Mg<sub>7</sub>LaRbAs<sub>6</sub> in R3; r2SCAN; net moment: 0.00 μB per atom
Pt<sub>4</sub>Zr<sub>3</sub>Sb<sub>4</sub> in I-42m; HSE06; calculated least direct gap: 1.90 eV
HfIn<sub>2</sub>Cl<sub>6</sub> in P2<sub>1</sub>/c; r2SCAN+rVV10; calculated band gap: 3.22 eV
MnCaN<sub>2</sub> in Fdd2; r2SCAN; volume: 12.5 Å³ per atom
TlF in Fm-3m; HSE06; calculated least direct gap: 2.98 eV
LaHS in P6<sub>3</sub>/mmc; HSEsol; energy of formation: -1.85 eV per atom
ScLuHo<sub>2</sub>O<sub>6</sub> in C2/m; the learned potential PET-OMat, at its own relaxed structure and not DFT's; volume in a learned potential, at its own relaxed structure: 12.51 Å³ per atom; formation energy in a learned potential, at its own relaxed structures: -3.529 eV per atom; energy above rivals in a learned potential, at its own relaxed structures: 96 meV per atom
LiCrSnO4 in Imma; r2SCAN+U; net moment: 0.00 μB per atom
Mn2Co3NiGe2 in I-42d; PBE; net moment: 1.30 μB per atom
K2TeI6 in I4/m; r2SCAN; calculated band gap: 1.78 eV [experiment: K2TeI6 (P21/c): optical gap 1.38 eV (optical)]
CoRbCs<sub>2</sub>F<sub>6</sub> in Fm-3m; r2SCAN+U; volume: 19.4 Å³ per atom
TcK<sub>2</sub>O<sub>4</sub> in I4/mmm, double counting: following, kelvin: 600; PBEsol+DMFT at 600 K, paramagnetic; paramagnet's gap by DMFT: 0.0 eV; mass enhancement by DMFT: 1.2; electronic heat capacity coefficient γ by DMFT, per formula unit: 10.4 mJ/(mol K²); paramagnet's largest lasting local moment along one axis by DMFT: 0.3 μB; largest instantaneous local moment along one axis by DMFT: 1.69 μB
Co<sub>2</sub>Na<sub>3</sub>S<sub>2</sub>Cl<sub>3</sub> in I4/mmm; r2SCAN+rVV10; energy of formation: -1.38 eV per atom
NaBa3Rh in P63/mmc; r2SCAN+rVV10; volume: 45.4 Å³ per atom
RhFe<sub>7</sub> in Im-3m; r2SCAN; volume: 12.2 Å³ per atom
FeRbBr<sub>2</sub>F in I4/mmm; r2SCAN; volume: 36.5 Å³ per atom
Ta<sub>2</sub>Hf<sub>3</sub>Zn<sub>2</sub>O<sub>13</sub> in P1; HSE06; energy of formation: -2.90 eV per atom
Ga<sub>3</sub>CuRuLa in P-6m2; r2SCAN; volume: 17.6 Å³ per atom
elpasolite LaNaCs<sub>2</sub>I<sub>6</sub>; PBE; energy of formation: -1.51 eV per atom
KClO3 in R3m; PBE; volume: 18.3 Å³ per atom [experiment: KClO3 (P21/m): volume 17.05 Å³/atom (diffraction)]
Tc<sub>3</sub>Cr<sub>3</sub>La<sub>5</sub>O<sub>18</sub> in P1; r2SCAN+U; density: 6.61 g/cm³; energy above competing phases: 34 meV/atom
Au<sub>3</sub>Cu<sub>2</sub>K in P6/mmm; r2SCAN; volume: 19.1 Å³ per atom
SiAs<sub>2</sub> in P-3m1; r2SCAN+rVV10; net moment: 0.00 μB per atom
Mo<sub>2</sub>VRbO<sub>8</sub> in P-3m1; r2SCAN+U; net moment: 0.00 μB per atom